| Formula | Symmetry | Case | experiment | Theory | Remark | Result |
|---|---|---|---|---|---|---|
| Al2NP | P3m1, no. 156 | -1.2% (10-10) biaxial strain | - | GGA-PBEsol | - | length of lattice vector c 5.708 angstrom; ρ 2.788 g/cc; mean nearest-neighbour (NN) spacing 2.012 angstrom; distance from nitrogen to the closest atom in its first coordination shell 1.887 angstrom; maximum first-shell N–neighbour separation r_max 2.064 angstrom; strain component in the direction normal to (10-10) 1.018 % |
| BiSbSe3 | - | 2D form | - | GGA-PBEsol | - | valence band maximum below the vacuum level 5.67 eV |
| rutile (titanium dioxide) | - | +1.5% (001) biaxial strain | unstrained TiO2 (rutile, P42/mnm): smallest direct gap = 3.2 eV | PBE0 | - | calculated minimum direct band gap 4.039 eV |
| Ge3Si3N8 | P-6 | at 5 GPa | - | GGA-PBE | - | mean atomic volume 11.3 Å3/atom |
| Pd2BiAs | P-6m2 | - | - | GGA-PBE | without LO-TO splitting | highest-frequency Γ mode without LO–TO splitting 174 cm-1 |
| InSe | - | sheet | - | DFT-LDA | - | lowest optical phonon frequency at Γ (imaginary shown as negative) 37.41 cm-1 |
| RuTe2 (ruthenium ditelluride) | Pa-3, no. 205 | - | volume = 21.75 Å³/atom (diffraction) | SevenNet-l3i5 (machine-learned potential) | - | mean atomic volume 22.5 Å3/atom |
| In2GeSiO7 | Cm | - | - | r2SCAN meta-GGA | - | mean atomic volume 12.5 Å3/atom |
| HgCd3S3Te | Cm, no. 8 | - | - | r2SCAN meta-GGA | - | average electron effective mass 0.10 m0 |
| PbZnSSe | P3m1, no. 156 | uniaxial [0001] strain of +3%, laterally clamped | - | rev-vdW-DF2 | without LO-TO splitting | highest-frequency Γ mode without LO–TO splitting 266 cm-1 |
| In3BP2As2 | R3m, no. 160 | - | - | GFN1-xTB (tight binding) | - | mean atomic volume 23.4 Å3/atom |
| LaPd3B | Pm-3m, no. 221 | under 16 GPa | LaPd3B (Pm-3m) at ambient pressure: a = 4.229 Å (diffraction) | r2SCAN meta-GGA | - | unit-cell parameter a 4.256 angstrom; ρ 10.10 g/cc; mean nearest-neighbour (NN) spacing 2.305 angstrom; distance from palladium to the closest atom in its first coordination shell 2.128 angstrom; maximum first-shell Pd–neighbour separation r_max 2.128 angstrom; volumetric strain -8.986 % |
| SrPbH4 | P-6m2, no. 187 | - | - | LAK | doubtful | DOS within ~0.2 eV of EF 0.037 states/eV per atom |
| MnFe2Ni9 | P-3m1, no. 164 | - | - | GGA-PBEsol | - | E_f -0.09 eV per atom |
| KLiNb2O6 | R32, no. 155 | under 4 GPa | - | HSE06@PBE | - | calculated E_gap 3.89 eV |
| elpasolite CLLC | - | - | - | GW (G₀W₀@PBE) | doubtful: the result may have an error that comes from the set-up or the analysis | calculated E_gap 10.34 eV |
| Sr2SnTiO6 | P4/mmm, no. 123 | input structure in space group P4/mmm | - | r2SCAN meta-GGA | - | unit-cell parameter a 3.999 angstrom; length of lattice vector c 7.966 angstrom; ρ 5.708 g/cc; mean nearest-neighbour (NN) spacing 2.131 angstrom; closest interatomic contact involving tin 1.999 angstrom |
| 4H-SiC | P63mc | +2% uniaxial strain along [11-20], other dimensions held | - | MACE-MPA-0 (machine-learned potential) | - | lowest optical phonon frequency at Γ (imaginary shown as negative) 186.6 cm-1 |
| TaNbC | P-3m1, no. 164 | -1.5% (11-20) biaxial strain | - | r2SCAN meta-GGA | - | half-trace of the in-plane stress tensor (compression negative) -8.135 GPa |
| Cd2SnSe2Te | P3m1, no. 156 | under 3 GPa | - | GGA-PBE | - | DOS within ~0.2 eV of EF 0.137 states/eV per atom |
| HfTi2VO8 | Pmmm, no. 47 | - | - | GGA-PBEsol | - | E_f -3.03 eV per atom |
| Ge2Sb2SeTe4 | Cm, no. 8 | -1.5% (010) biaxial strain | - | GGA-PBEsol | - | total energy per atom referenced to zero strain 3.872 meV atom⁻¹; half-trace of the in-plane stress tensor (compression negative) -1.503 GPa |
| TiMoSe4 | P-6m2 | +0.75% uniaxial strain along [0001] | - | GFN1-xTB (tight binding) | doubtful: it relaxed to a cell whose proportions differ from the given one's by over 8% | DOS within ~0.2 eV of EF 0.344 states/eV per atom; total energy per atom referenced to zero strain 0.150 meV atom⁻¹; uniaxial normal stress (compression negative) 0.516 GPa |
| MnFePt2 | Pmmm, no. 47 | +0.8% uniaxial deformation along [010] | - | GGA-PBE | - | maximum first-shell Fe–neighbour separation r_max 2.769 angstrom; average lateral strain -0.301 % |